Ba2Gd2Si4O13 (C2/c): theory against experiment

### Volume
| source | value | notes |
|---|---|---|
| r²SCAN | 13.69 Å³/atom | calculated |
| experiment | 13.62 Å³/atom | 293 K, diffraction |